Task: estimate the r2SCAN+D3(BJ) result for triclinic C6H12AgN2O8 (P-1, No. 2) (under biaxial strain of -1.2% in the (001) plane).
Answer: mean atomic volume 9.0 Å³/atom

Q: What does MACE-MPA-0 (machine-learned potential) give for tetragonal vanadium(III) nitride (I4/mmm, No. 139)?
A: The mean atomic volume is 8.4 Å³/atom.
Measurements on VN (Fm-3m) find a volume of 8.77 Å³/atom (diffraction).

Q: What does PET-OMat-S (machine-learned potential) give for tetragonal Ta-Rh-Au compound TaRhAu (I4mm, No. 107) (under biaxial strain of -3.6% in the (001) plane)?
A: The mean atomic volume is 16.1 Å³/atom.

Q: What does DFT (PBEsol) give for monoclinic Li2MgI4 (lithium magnesium iodide) (P2/m, No. 10)?
A: The mean atomic volume is 29.4 Å³/atom.